Crystal, Space group, System, Functional, Remark, Result, experimental value
Sc3Sn, P63/mmc, (20-21) surface, r2SCAN, -, work function 3.5 eV, -
molybdenum dinitride, P-6m2, -, r2SCAN, -, electronic permittivity by r2SCAN 14.88, -
Y2Zr2N3, C2/m, "(3 1 -1) face, sites: 2", "RPA, on RPBE's structures", -, adsorption energy of CO in the RPA -2.60 eV, -
Zr2Se, Pnnm, (1 0 0) face, r2SCAN, -, work function 3.8 eV, -
NaLaSn, P63/mmc, -, r2SCANh, -, theoretical band gap 0.0 eV, -
sodium metathioborate, R-3c, -, r2SCAN, -, volume 20 Å³/atom, volume 20.65 Å³/atom (diffraction)
CoTh5Se4, I4/m, -, r2SCAN, -, largest atomic moment 0.30 μB; magnetisation 0.02 T; size of the spin polarisation at Fermi level 20 %; lead of parallel spins over the best other order 7 meV per magnetic atom, -
Ag3ScCl6, R-3, -, PBE0, -, band gap by PBE0 5.04 eV, -
monocalcium aluminate, P21/m, -, TASK, -, theoretical excess of the least direct gap over the band gap in TASK 0.25 eV, -
Lu12FeTa3O28, C2, -, r2SCAN, -, theoretical band gap 1.1 eV, -
AgCd2InSe4, I-42m, -, r2SCAN+rVV10, -, energy of formation -0.6 eV/atom, -
TiReB, P-62m, -, r2SCAN, -, bulk modulus 271 GPa, -
Zn8HfGe7Te8O48, P312, -, r2SCANh, -, energy of formation -1.5 eV/atom, -
Ti2Bi, I4/mmm, -, r2SCAN+rVV10, -, net moment 0.3 μB/atom, -
molybdenum oxytrifluoride, Cmcm, (1 0 0) face, "HSE06, as a correction to r2SCAN+rVV10", the crystal distorts in a learned potential, ionisation energy by HSE06 at the most stable face 7.58 eV; electron affinity by HSE06 6.70 eV, -
La2Ni, Pnma, "(2 1 0) face, ISPIN = 1", PBEsol, -, surface energy 0.9 J/m2, -
TiPd2Cu, I4/mmm, -, r2SCAN, -, bulk modulus 186 GPa, -
C54 titanium disilicide, Fddd, (0 0 1) face, r2SCAN, -, work function 3.6 eV, TiSi2 (Fddd): work function 4 eV (approximate mid-value of reported values)
ScMo2Al4, I4/mmm, -, r2SCAN, -, energy of formation -0.4 eV/atom, -
CZTS, Pmn21, -, r2SCAN, -, energy of formation -0.6 eV/atom, "Cu2ZnSnS4 (I-4): formation enthalpy -468 kJ/mol, or -0.606 eV per atom (at 298 K, by reaction calorimetry from simple sulphides)"
CaCd2Se2S, Cmc21, -, r2SCAN+rVV10, -, energy of formation -1.2 eV/atom, -
Ag2InGaTe2Se2, C2, -, HSE06, -, theoretical least direct gap 1.14 eV; theoretical band gap with spin-orbit coupling 0.95 eV, -
V3CAs, Cmcm, -, r2SCAN, -, net moment 0.0 μB/atom, -
Ba8Sr8Ti15GeO48, Imm2, -, r2SCANh, -, energy of formation -3.4 eV/atom, -